[PBEsol+DMFT] B1 Fe6 Si2 in P31m, no. 157, neutral boron antisite on the silicon site, 27 atoms per supercell: maximum PM-phase persistent d-shell moment = 1.638 μ_B, maximum equal-time d-shell moment = 2.224 μ_B
[rev-vdW-DF2] IrBiSb in P21/c (remark: doubtful: it includes the strain energy of another functional's geometry): formation energy per atom = -0.08 eV atom⁻¹
[PBEsol] Cs2 K1 Mg2 Te4 Tl1 in Cm, no. 8: B0 = 12 GPa
[HSE06+D3] CuC2NH2Br in P-1, no. 2, sheet, 2L: separation of the outermost nuclei along the surface normal = 9.938 Å, avg. interlayer spacing = 5.972 Å
[HSE06] Al5 P1 Sb4 in Imm2, no. 44, neutral antimony antisite on the aluminum site (next to 2 P and 2 Sb), supercell size: 70 atoms, reference: pure elements (remark: doubtful: it includes the strain energy of another functional's geometry): ΔEf = 1.57 eV
[HSE06] As2 Au1 Hf6 in P-62m, no. 189, (10-10) surface, slab thickness = 6.4 Å (remark: doubtful: it includes the strain energy of another functional's geometry): E_surf = 1.77 J/m2
[PBEsol] Al6 As5 P1 in C2, no. 5, (100) surface, slab thickness = 6.0 Å: electron affinity = 5.16 eV
[r2SCAN] Ba4 Bi5 Pb1 Sn1 in Pm, no. 6: ρ = 7.475 g/cc, mean distance to the closest neighbouring atom = 3.274 Å, a = 8.325 Å, b = 5.154 Å, lattice constant c = 9.980 Å, interaxial angle β in the conventional cell = 95.03 deg
[HSE06] LuSi2NbO8 in I-4: computed widest band gap in the vicinity of the Fermi level = 4.350 eV, computed energy gap between occupied and unoccupied states = 4.350 eV
[r2SCAN] Nb1 Ni1 P1 Zr1 in P2_1/m, no. 11, (010) surface, slab thickness = 7.1 Å: density of electronic states g(E) within roughly 0.2 eV on either side of the Fermi level = 0.920 states/eV per atom
[HISS+SOC] Pb5Se3Te2 in Immm, (010) surface, 12.5 Å film: electron affinity = 4.04 eV
[PBEsol] CoCu4Al2 in I4mm, neutral Cu vacancy (next to 4 Al, 4 Co and 4 Cu), 35-atom cell, from the pure elements: ΔEf = 1.11 eV
[r2SCAN] Cd3 Mg1 Se6 Zn2 in Cm, no. 8: hole effective mass mh* harmonically averaged over directions = 0.357 m_0
[PBEsol] Rh1 Ti2 in I4/mmm, no. 139, (110) surface, slab thickness = 4.3 Å: E_surf = 2.30 J/m2
[r2SCAN+SOC] Bi2 Cu1 Ti4 in I4/mcm, no. 140 (remark: doubtful: it includes the strain energy of another functional's geometry): formation energy per atom = -0.17 eV atom⁻¹
[PBEsol] LiCoPO4 in C2/c, neutral P-on-Co antisite, 42-atom cell: total spin moment ms of the cell = 14 μ_B, highest spin moment of any atom = 2.457 μ_B
[HSEsol+SOC] Bi1 Lu1 O4 in C2/c, no. 15, (010) surface, slab thickness = 10.9 Å: computed minimum direct band gap = 2.541 eV
[HISS] Bi1 Pd1 Se1 in P2_13, no. 198, neutral palladium antisite on the selenium site, 24 atoms per supercell: density of electronic states g(E) within roughly 0.4 eV on either side of the Fermi level = 0.308 states/eV per atom
[vdW-DF-cx] Ag5 Au4 In1 Sn2 in P3m1, no. 156, neutral silver antisite on the indium site, supercell size: 48 atoms, reference: pure elements (remark: doubtful: it includes the strain energy of another functional's geometry): ΔEf = -0.16 eV
[r2SCAN] Ag2 Au5 Cu1 in C2/m, no. 12, neutral copper interstitial, 32 atoms per supercell: density of electronic states g(E) within roughly 0.4 eV on either side of the Fermi level = 0.278 states/eV per atom
[r2SCAN] As1 Cr1 Rh1 in P31m, no. 157, molybdenum substitutional on chromium, 1 out of 9 (remark: not the ground state): a = 6.453 Å, lattice constant c = 3.756 Å, mean distance between the dopant and its 11 nearest neighbours = 2.841 Å, relative variation of the volume per atom = -0.165 %
[SevenNet-0 (machine-learned potential)] ZnO in Cm: average volume per atom = 12.4 Å³ per atom [observed: ZnO (P63mc): volume = 11.90 Å³/atom (293 K, diffraction)]
[MS-PBEl] Ba2 P1 Sb1 Sn1 in P2_1/m, no. 11, (010) surface, slab thickness = 9.2 Å: electron affinity = 2.42 eV
[PBEsol] chalcopyrite zinc germanium nitride, (110) surface, slab thickness = 9.6 Å: electron affinity = 4.51 eV
[HSE06] Ge1 Pd1 Y2 in Amm2, no. 38, (010) surface, slab thickness = 11.6 Å: E_vac − EF = 3.31 eV
[r2SCAN] Lu1 Pd1 Sn1 in P31m, no. 157, neutral lutetium interstitial, 27 atoms per supercell: density of electronic states g(E) within roughly 0.4 eV on either side of the Fermi level = 0.371 states/eV per atom
[r2SCAN] Ni3 Sr2, (110) film, ≈9-Å-thick layer: computed band-gap energy = 0.00 eV
[HSE06] Hf1 N2 Zn1 in I-42d, no. 122: formation energy per atom = -0.96 eV atom⁻¹
[PBEsol] Bi1 K2 Rb1 in P-6m2, no. 187: elastic modulus C44 = 4.34 GPa, VRH Poisson's ratio = 0.279, vL (polycrystal) = 2.369 km/s, transverse acoustic velocity vT in polycrystalline form = 1.312 km/s, ΘD (elastic) = 121.5 K
[PET-MAD-S 1.6 (machine-learned potential)] Ca3 Mo1 O6 in R-3, no. 148: B0 = 114 GPa
[HSE06] Hg2Zn3SeTe4 in R3m, (11-20) surface, 4.4 Å film: computed minimum direct band gap = 2.525 eV
[HSE06] Hf3Si in Pm-3m, (111) surface, 9.7 Å film: density of electronic states g(E) within roughly 0.2 eV on either side of the Fermi level = 0.779 states/eV per atom